Computed values

PW91 run on YScGa₄N₆ (Cm), substitutional C on the N site (CN) (site 3 of 4), 16.7% C finished: calculated HOMO-LUMO gap = 0.000 eV
optB88-vdW run on TaNbS₄ (P6̄m2), substitutional N on the S site (NS) (next to 3 Ta), 1 in 16 (remark: doubtful) finished: near-Fermi-level density of states (DOS, window half-width ≈ 0.4 eV) = 0.663 states/eV per atom
MACE-MPA-0 (machine-learned potential) run on Al₂NP (P3m1), neutral Al vacancy defect (VAl) (4-fold site), 36-atom cell, from the pure elements finished: defect formation enthalpy ΔH_f = 2.61 eV
HSE06@PBE run on rutile hafnium(IV) oxide, (001)-oriented surface, 6.4 Å film finished: calculated smallest direct gap = 5.892 eV; vs experiment: bulk HfO2 (phase not stated): smallest direct gap 5.9 eV
HSE06@PBE run on M'-type yttrium orthotantalate finished: calculated largest spacing between adjacent energy levels near the Fermi level = 5.934 eV, calculated HOMO-LUMO gap = 5.934 eV; vs experiment: band gap 5.1 eV (powder, absorption edge and luminescence excitation)
GGA-PBE run on elemental tantalum (Im3̄m), (110)-oriented surface, 13.9 Å film finished: workfunction = 4.72 eV; vs experiment: work function 4.8 eV (single crystal, (110) face, linear temperature fit extrapolated to 0 K, thermionic emission)
GGA-PBE run on rock-salt columbium carbide finished: near-Fermi-level density of states (DOS, window half-width ≈ 0.2 eV) = 0.356 states/eV per atom, average band velocity magnitude at E_F = 8.302 10⁵ m/s
GGA-PBE run on TaV (Cmmm), (100)-oriented surface, 4.8 Å film finished: surface energy γ = 2.37 J m⁻²
vdW-DF-C09 run on Hf₃ZrO₈ (Amm2), substitutional Nb on the Hf site (NbHf) (site 1 of 2), 1 in 6 finished: total magnetic moment per cell = 1 μ_B, largest local spin magnetic moment μ_spin = 0.757 μ_B
HSE06@PBE run on BaSrNF (R3m), (11-20) surface, 5.8 Å film finished: calculated smallest direct gap = 1.314 eV
PET-MAD-S 1.6 (machine-learned potential) run on BaSrBi6 (P4/mmm), Ca substituting for Ba, 1 in 4 finished: ΔE_sub = 0.44 eV
GGA-PBE run on PtPd (I4₁/amd), (110)-oriented surface, 8.4 Å film finished: surface energy γ = 1.80 J m⁻²
GGA-PBEsol run on W₂Ag (Fmmm), (001)-oriented surface, 20.8 Å film finished: near-Fermi-level density of states (DOS, window half-width ≈ 0.2 eV) = 0.750 states/eV per atom
HSE06@PBE run on zinc-blende CdTe (F-43m), (110) surface, 4.7 Å film finished: calculated smallest direct gap = 2.610 eV; vs experiment: bulk CdTe (sphalerite, F-43m): band gap 1.5 eV (at Γ)
MEAM (force field) run on FePd (R-3m), (11-20) surface, 8.1 Å film finished: surface energy γ = 2.02 J m⁻²
PET-MAD-S 1.6+D3(BJ) (machine-learned potential) run on Mg₂SnSiN₄ (I4̄) finished: elastic stiffness constant C44 = 137.0 GPa
r²SCAN run on CrB-type calcium monosilicide (Cmcm), (100)-oriented surface, 11.2 Å film (remark: doubtful: it includes the strain energy of another functional's geometry) finished: surface energy γ = 1.12 J m⁻²
rev-vdW-DF2 run on SnGe₇Se₅TeS₂ (Pm) finished: average distance from Te to its 3 nearest neighbors = 2.789 Å, average distance from S to its 3 nearest neighbors = 2.539 Å
r²SCAN run on KAgSb₂S₄ (C2), (100)-oriented surface, 10.2 Å film finished: ionization energy = 5.15 eV
GGA-PBE run on GeC₇ (P4̄3m) finished: heat of formation = 0.72 eV per atom
r²SCAN run on K₄ZnAs₂ (R3̄m) finished: cell length a = 5.735 Å, lattice parameter c = 26.86 Å, calculated density = 2.420 g cm⁻³, average nearest-neighbor distance = 2.910 Å, average As nearest-neighbor distance = 2.287 Å; vs experiment: a = 5.753, c = 26.866 Å (293 K, diffraction structure refinement)
WC run on HfZrC2 (P4/mmm) finished: near-Fermi-level density of states (DOS, window half-width ≈ 0.4 eV) = 0.150 states/eV per atom
r²SCAN run on PtPdSe₄ (P2/m), neutral Pt vacancy defect (VPt), 24-atom cell, from the pure elements (remark: doubtful: it includes the strain energy of another functional's geometry) finished: defect formation enthalpy ΔH_f = 2.80 eV
MACE-MPA-0 (machine-learned potential) run on Ti3CN2 (P21/m), (100) surface, 10.5 Å film finished: surface energy γ = 3.01 J m⁻²